Calculated properties

Compound  Space group  System  Theory  Remark  Result  observed
Al₃IrRu₂Sc₃(101̄0)  P6̄2m  11.7 Å thin film  hybrid DFT (HSE06)  -  workfunction 3.4 eV  -
ordered Sr₀.₇₅Ca₀.₂₅O  Pm3̄m  neutral O vacancy (next to 2 Ca and 4 Sr), 32-atom supercell, referenced to the pure elements  r2SCAN+rVV10  -  formation enthalpy 7.0 eV  -
Co3Ag2Cu3  Cm  -  MS0  -  density of states within about 0.4 eV of the Fermi energy 0.445 states/eV per atom; DOS spin polarization near E_F -35.10 %; largest local magnetic moment (spin contribution) 1.881 Bohr magnetons  -
InAuSc(101̄0)  P6₃/mmc  16.5 Å thin film  hybrid DFT (HSE06)  -  density of states within about 0.2 eV of the Fermi energy 0.477 states/eV per atom  -
Mg3Lu2ScN3O3  C2/m  -  DFT (r2SCAN)  -  volume 11 A^3/atom  -
CsLiTeBr6  P312  -  BLYP+D3(BJ)  -  electron effective mass m* 1.83 m_0  -
Co₅V₂Ta  Cmmm  -  DFT (r2SCAN)  -  density of states within about 0.4 eV of the Fermi energy 1.030 states/eV per atom  -
Ti₃ScMg₂S₈  R3̄m  Se replacing S (next to 1 Mg and 3 Ti), 1 out of 16  DFT (PBEsol)  doubtful: the average over energy may be far from the value at the Fermi level itself, and can even change the other way  density of states within about 0.4 eV of the Fermi energy 0.618 states/eV per atom  -
ordered Sr₀.₅Ca₀.₅Mg₃  P4/mmm  -  LAK  -  density of states within about 0.4 eV of the Fermi energy 0.501 states/eV per atom  -
ScFeIrRh  F-43m  (110) surface, 4.4 Å film  DFT (PBEsol)  -  density of states within about 0.2 eV of the Fermi energy 1.021 states/eV per atom; DOS spin polarization near E_F -4.26 %; largest local magnetic moment (spin contribution) 2.795 Bohr magnetons  -
ordered InP₀.₅As₀.₅(010)  Cm  4.2 Å thin film  r2SCAN+D3(BJ)-ATM  -  electron affinity (EA) 3.5 eV  -
Pd₂Co(001)  Immm  16.2 Å thin film  DFT (PBEsol)  -  surface energy σ 2.1 J/m^2  -
Nb6AsPS12  Pm  -  hybrid DFT (HSE06)  -  theoretical E_gap 0.0 eV  -
Pt₂Ru(001)  I4/mmm  5.8 Å thin film  DFT (r2SCAN)  doubtful  density of states within about 0.2 eV of the Fermi energy 1.332 states/eV per atom  -
SnMgO₂(100)  Ama2  14.5 Å thin film  hybrid DFT (HSE06)  -  theoretical E_g (direct) 3.059 eV  -
Ga5As3Sb2  Cm  Ge substituting for Sb, 1 in 6  r2SCAN+SOC  doubtful: it includes the strain energy of another functional's geometry  ΔE_sub 0.5 eV  -
Cu₃Gd₃Sb₄  I4̄3d  neutral Gd vacancy, cell size N_atoms = 40  r2SCAN50  -  largest local magnetic moment (spin contribution) 7.122 Bohr magnetons  -
MgSc6Sn  P-6m2  -  DFT (r2SCAN)  -  mass per unit volume 3.657 g/cm³; average nearest-neighbor distance ⟨d_NN⟩ 3.180 Å; cell parameter a 6.458 Å; cell length c 5.190 Å; mean interatomic distance between scandium and its 12 nearest neighbouring atoms 3.214 Å  -
Ni₂HfB₂  I4/mmm  neutral B antisite on the Ni site, 25-atom supercell, referenced to the pure elements  DFT (r2SCAN)  -  formation enthalpy 1.2 eV  -
MoScO₂  R3̄m  -  r2SCAN+rVV10  -  E_form -2.4 eV per atom  -
RuRb₂I₆(111)  Fm3̄m  19.1 Å thin film  HISS  -  total magnetic moment per atom 0.2 μB/atom  -
stannite-type SnZnCu₂Se₄  -  Y replacing Sn, 1 out of 4  hybrid DFT (HSE06)  doubtful  theoretical max. energy gap near E_F 0.724 eV  undoped SnZnCu2Se4 (I-4): band gap 1.0 eV
Cr₂WTa(110)  Fm3̄m  4.3 Å thin film  hybrid DFT (HSE06)  -  workfunction 4.6 eV  -
InZnY₂  Fm3̄m  -  DFT (PBEsol)  -  volume 24 A^3/atom  -